Task: estimate the HSE result for BiBO3 [P21/c, no. 14].
Answer: calculated E_gap 4.41 eV

Task: estimate the HSE result for CuCaSF [P4/nmm, no. 129].
Answer: calculated E_gap 2.91 eV

Task: estimate the HSE result for rhombohedral Lu6MoO12 [R-3].
Answer: calculated E_gap 3.64 eV

Q: What does DD-r²SCANH give for Sm2BaO4 [Pnma, no. 62] (remark: 4f levels left out)?
A: The calculated E_gap is 5.62 eV.

Q: What does HSE give for PaNaO3 [Pm-3m, no. 221]?
A: The calculated E_gap is 4.69 eV.

Task: estimate the r²SCAN result for InPdLu [P-62m, no. 189].
Answer: calculated E_gap 0.00 eV

Q: What does DD-RSH-CAM with spin-orbit coupling give for HgAl2Te4 [I-4]?
A: The calculated E_gap is 1.91 eV.

Task: estimate the G0W0 with spin-orbit coupling result for YPb2SbO6 [C2/c, no. 15].
Answer: calculated E_gap 4.08 eV

Task: estimate the HSE result for GaCs6Sb3 [P21/m, no. 11].
Answer: calculated E_gap 1.07 eV

Q: What does HSE give for Ca3BN3 [P4/mmm, no. 123]?
A: The calculated E_gap is 1.42 eV.

Q: What does HSE give for Lu2O3 [Ia-3, no. 206]?
A: The calculated E_gap is 5.32 eV.
As measured, it has a band gap of 5.5 eV (optical edge).

Task: estimate the evGW0 result for SnGa2MgN4 [I-42m, no. 121].
Answer: calculated E_gap 2.74 eV

Task: estimate the DD-RSH-CAM with spin-orbit coupling result for AlGeP [P3m1].
Answer: calculated E_gap 1.21 eV

Q: What does HSE give for Ruddlesden–Popper Ti3Gd2Na2O10?
A: The calculated E_gap is 3.67 eV.

Task: estimate the HSE result for BiNd3O4Cl4 [Pmm2, no. 25] (remark: 4f levels left out).
Answer: calculated E_gap 4.97 eV

Q: What does r²SCANh give for AsSe2 [C2, no. 5]?
A: The calculated E_gap is 2.03 eV.

Task: estimate the HSE result for LiScO2 [I41/amd].
Answer: calculated E_gap 5.75 eV

Task: estimate the DD-r²SCANH with spin-orbit coupling result for Sr3Ga2O6 [R-3].
Answer: calculated E_gap 5.97 eV

Q: What does HSE give for VBiSr2O6 [Cmc21, no. 36]?
A: The calculated E_gap is 4.18 eV.

Task: estimate the r²SCANh result for orthorhombic InLiSe2.
Answer: calculated E_gap 2.74 eV
Measurements on InLiSe2 (Pna21) find a band gap of 2.86 eV.

Q: What does r²SCAN give for LiH2PO3 [Pna21]?
A: The calculated E_gap is 7.77 eV.

Task: estimate the GW (G0W0@r²SCAN) result for AlNaO2 [Pna21, no. 33].
Answer: calculated E_gap 7.38 eV

Q: What does HSE give for BiZn2VO6 [P-1]?
A: The calculated E_gap is 4.05 eV.
Experiment gives it a band gap of 2.4 eV (powder, diffuse reflectance).

Q: What does DD-r²SCANH with spin-orbit coupling give for ZrGe2O6 [P42/mnm, no. 136]?
A: The calculated E_gap is 5.44 eV.